| Formula | Symmetry | Case | observed | Method | Result |
|---|---|---|---|---|---|
| Y2AsPSe8 | C2 | - | - | r2SCAN+D3(BJ) | formation energy -0.87 eV/atom |
| α-plumbous oxide | #129 | [001] axis strained uniaxially by -1.5% | unstrained PbO (P4/nmm): volume 19.67 Å³/atom (182 K, diffraction) | LDA | volume 18.7 Å³/atom |